Computed values

We ran r²SCAN on the (010) surface of Ba2RuO2Se2 in C2/m (8.0 Å film) and found that its surface energy is 0.70 J/m². When a thin film exposing the (0001) face of Pt3Zn2 (t_film ≈ 11 Å, surface ∥ parent {111}_cubic) is calculated with PBEsol, the lattice constant a is 2.802 Å, the mean distance to the nearest neighbour is 2.582 Å and the height between the outermost atoms is 8.158 Å. When a neutral missing selenium atom in rock-salt lead selenide in Fm-3m (32-atom supercell, Pb-rich conditions) is calculated with BEEF-vdW (remark: doubtful: it includes the strain energy of another functional's geometry), the formation energy is 1.15 eV. When the (10-10) facet of rhombohedral strontium nitride hydride (Sr2NH) in R-3m (5.4 Å thin film) is calculated with WC, the electron affinity is 2.09 eV. When a (010)-oriented monoclinic TiAg2Cu3Al4 surface in Cm (4.1 Å thin film) is calculated with optPBE-vdW, the density of states within about 0.2 eV of the Fermi level is 0.605 states/eV per atom. When CsCl-type RhIn in Pm-3m is calculated with LDA (VWN), the density of states within about 0.4 eV of the Fermi level is 0.517 states/eV per atom. We ran MACE-MPA-0 (machine-learned potential) on Mg4Ag3 in I4/mmm and found that its bulk modulus is 51 GPa. We ran BEEF-vdW on a niobium-on-chromium substitution in tetragonal CrPt6In in P4/mmm (site fraction 1/4) (remark: doubtful: it includes the strain energy of another functional's geometry) and found that its substitution energy is -2.20 eV. When an antimony-on-vanadium substitution in cubic VWMoMn in F-43m (site fraction 1/8) is calculated with mBEEF (remark: doubtful: it includes the strain energy of another functional's geometry), the substitution energy is 0.39 eV. When tetragonal Fe2SSe in P4mm is calculated with r2SCAN+rVV10 (remark: doubtful), the density of states within about 0.4 eV of the Fermi level is 0.690 states/eV per atom. We ran r²SCAN on trigonal HfNiCuIn in P-3m1 and found that its density of states within about 0.4 eV of the Fermi level is 0.479 states/eV per atom. When neutral antisite nitrogen on the phosphorus sublattice (site 2 of 3) in triclinic Ga6NP3As2 in P1 (24-site supercell, all Δμ = 0 relative to the elemental phases) is calculated with MACE-MPA-0 (machine-learned potential), the formation energy is 1.32 eV. We ran PBEsol on cubic NaBa2O6At in Fm-3m and found that its shear modulus (Hill average) is 47.78 GPa, its Young's modulus (Hill average) is 119.7 GPa, its elastic constant C11 is 154.7 GPa, its elastic constant C12 is 43.36 GPa, its elastic constant C44 is 43.14 GPa and its Poisson's ratio (Hill average) is 0.252. We ran r²SCAN on monoclinic Mo2Ru3Co in Cm and found that its density of states within about 0.4 eV of the Fermi level is 0.977 states/eV per atom, its spin polarisation near the Fermi level is -8.43 % and its largest spin moment on one atom is 1.623 μB. When a niobium-on-zirconium substitution in tetragonal HfZrZn2 in P4/mmm (site fraction 1/8) is calculated with PET-OMat-S+D3(BJ) (machine-learned potential), the substitution energy is 0.74 eV. We ran HSE06 on a (001)-oriented orthorhombic Hf2NiC surface in Cmcm (8.4 Å thin film) (remark: doubtful: it includes the strain energy of another functional's geometry) and found that its surface energy is 2.64 J/m². When the (11-20) surface of Zr3N2 in R3m (6.4 Å film) is calculated with HISS, the work function is 3.37 eV. We ran PBEsol+DMFT on trigonal TiMn3 in P3m1 and found that its largest lasting moment of a d shell in the paramagnet is 2.747 μB and its largest instantaneous moment of a d shell is 3.149 μB. When a (100)-oriented tetragonal Ti2RuB2 surface in P4/mbm (8.7 Å thin film) is calculated with SevenNet-l3i5 (machine-learned potential), the surface energy is 2.74 J/m². When a (010)-oriented monoclinic La6PS5 surface in C2/m (18.6 Å thin film) is calculated with r²SCAN, the density of states within about 0.2 eV of the Fermi level is 0.459 states/eV per atom. We ran HSE06 on a (010)-oriented monoclinic In2Ga2N3As surface in Cm (8.5 Å thin film) and found that its ionization energy is 5.19 eV. When tetragonal Pt5AlSn in P4/mmm is calculated with PBEsol+SOC, the density of states within about 0.4 eV of the Fermi level is 0.513 states/eV per atom. When an arsenic-on-selenium substitution (next to 2 Ag, 3 Ca and 1 Y) in monoclinic Ca2YAgSe4 in P2/m (site fraction 1/16) is calculated with HSE06, the calculated gap between filled and empty levels is 0.000 eV. We ran HSE06 on spinel cadmium aluminate and found that its bulk modulus is 196 GPa. We ran r2SCAN+D3(BJ)-ATM+SOC on a neutral Te vacancy (next to 2 Bi, 3 Na and 1 Sb) in Na2BiSbTe4 in P2/m (32-atom cell, from the pure elements) (remark: doubtful: it includes the strain energy of another functional's geometry) and found that its formation energy is 1.95 eV. When triclinic Bi5Sb3O14 in P-1 is calculated with r²SCAN, the median energy of the optical transitions is 6.370 eV. We ran r²SCAN on a (100)-oriented tetragonal Ca2Ir2In surface in P4/mbm (10.3 Å thin film) and found that its work function is 2.92 eV. When a platinum-on-titanium substitution (site 1 of 2) in Ni3Ti-type TiPd3 (site fraction 1/12) is calculated with r²SCAN, the density of states within about 0.4 eV of the Fermi level is 0.391 states/eV per atom. When an indium-on-thallium substitution in monoclinic Tl2Hg3Se4 in C2/c (site fraction 1/8) is calculated with HSE06, the calculated widest gap near the Fermi level is 1.711 eV and the calculated gap between filled and empty levels is 1.711 eV. When undoped Tl2Hg3Se4 (C2/c) is measured, the optical gap is 1.57 eV (at an unstated temperature). When Cr2Se3 in P-31c is calculated with PBEsol+DMFT, the largest lasting moment of a d shell in the paramagnet is 3.273 μB and the largest instantaneous moment of a d shell is 3.501 μB. When trigonal PuTa2Rh9 in P-3m1 is calculated with MS-PBEl, the magnetic moment is 0.27 μB per atom. We ran r²SCAN on a nickel-on-gold substitution in tetragonal LaAuO in P4/nmm (site fraction 1/16) and found that its substitution energy is 2.17 eV.